Formula  Space group  Case  expt.  Functional  Remark  Calculated band-gap energy [eV]
orthorhombic tridymite (SiO2)  C2221  (110) face, 8.8-Å-thick slab  bulk SiO2 (hexagonal, P3121): band gap 8.9 eV (direct)  HSE06@PBE  -  4.57
WTeMoO9  Amm2  -  -  WC  -  1.00
In6Se5S  Cm  -  -  HSE06  -  1.25
Pt2SnS2Se4  -  isolated sheet  -  LDA  -  1.66
CdBi2S4  I-42d  -  -  PBE0@PBE  -  2.11
diamond cubic Si(111) surface  Fd-3m  hydrogen-terminated film, 6.3 Å thick  bulk Si (diamond, Fd-3m): band gap 1.17 eV  HSEsol  -  2.04
BiLiSeTe  Pmn21  -  -  LDA  -  0.72
CrPdSb2(10-10) surface  P-3m1  10.6-Å-thick slab  -  PBEsol  -  0.00
ordered Si0.5Ge0.25Sn0.25(11-20) surface  P3m1  hydrogen-terminated film, 4.1 Å thick  -  PBEsol  -  2.44
AlGaLa2O6(100) surface  I4/m  10.8-Å-thick slab  -  HSE06@PBE  -  4.98
ordered Mg3Sb1.5As0.5  Cm  -  -  PBE  -  0.20
MoSeTe  P-3m1  isolated sheet, layer count 2  -  PBE0@PBE  -  1.68
CrSi2(110) surface  I4/mmm  6.5-Å-thick slab  bulk CrSi2 (P6222): band gap 0.35 eV  r2SCAN  doubtful  0.00
ordered Sn0.75Ge0.25O2  I-42m  -  -  mBJ  -  2.50
ordered ZnS0.8Se0.2(010) surface  Cm  7.7-Å-thick slab  -  PBE  -  2.45
Ga3PAs2(11-20) surface  P3m1  9.9-Å-thick slab  -  r²SCAN+D3(BJ)  -  1.08